Simulation summary

Q: What does r²SCAN give for orthorhombic OsAl2 [Immm, No. 71]?
A: The mean atomic volume is 15 Å3/atom.

Experimentally, unstrained WSe2 (P63/mmc) has a volume of 20.26 Å³/atom (diffraction).
Q: What does rev-vdW-DF2 give for 2H-WSe2 [P63/mmc, No. 194] (-2.25% biaxial strain in the (0001) plane)?
A: The mean atomic volume is 20 Å3/atom.

Q: What does PET-OMat-S (machine-learned potential) give for monoclinic InGa6AlN8 [Pm, No. 6] (-0.5% biaxial strain in the (010) plane)?
A: The mean atomic volume is 12 Å3/atom.

Task: estimate the PET-OMat-S (machine-learned potential) result for Mn2Fe2Ni [Fmm2].
Answer: mean atomic volume 11 Å3/atom

Experimentally, Cu2S (P43212) has a volume of 15.02 Å³/atom (diffraction).
Q: What does MACE-MPA-0 (machine-learned potential) give for cubic Cu2S [Pn-3m, No. 224]?
A: The mean atomic volume is 20 Å3/atom.

Experimentally, CdS (P63mc) has a volume of 25.12 Å³/atom (diffraction).
Task: estimate the r2SCAN+SOC result for greenockite (CdS).
Answer: mean atomic volume 25 Å3/atom

Task: estimate the MACE-MPA-0 (machine-learned potential) result for tetragonal Al2NP [P-4m2, No. 115].
Answer: mean atomic volume 15 Å3/atom

Q: What does GGA-PBEsol give for monoclinic Ti5VC6 [C2/m, No. 12]?
A: The mean atomic volume is 10 Å3/atom.

Task: estimate the GGA-PBE result for trigonal Cu2GaAlO4 [P-3m1, No. 164].
Answer: mean atomic volume 11 Å3/atom

Q: What does PBE+U give for trigonal CdCu3O4 [P3m1, No. 156] (remark: doubtful)?
A: The mean atomic volume is 13 Å3/atom.

Q: What does GGA-PBEsol give for monoclinic ZrSe2 [P21/c, No. 14]?
A: The mean atomic volume is 23 Å3/atom.

Q: What does DFT-LDA give for orthorhombic SiSn [Pmma, No. 51] (-1.6% biaxial strain in the (001) plane)?
A: The mean atomic volume is 25 Å3/atom.

Task: estimate the DFT-LDA result for FeCoNi2 [Pmm2] (-1% uniaxial strain along [001]).
Answer: mean atomic volume 10 Å3/atom

Q: What does GGA-PBE give for trigonal GaAlBN3 [P3m1, No. 156]?
A: The mean atomic volume is 9 Å3/atom.

Task: estimate the WC result for orthorhombic Si2GeSn [Pmm2, No. 25] (-2.4% biaxial strain in the (001) plane).
Answer: mean atomic volume 23 Å3/atom

Q: What does PET-MAD-S 1.6 (machine-learned potential) give for monoclinic Ir2PtPdSi4 [Pm, No. 6]?
A: The mean atomic volume is 15 Å3/atom.